La3SbI3 (I4132): calculated and measured properties

Volume
- calculated, r2SCAN+rVV10: 37.83 Å³/atom
- calculated, r2SCAN: 38.9 Å³/atom
- lab: 37.27 Å³/atom (diffraction)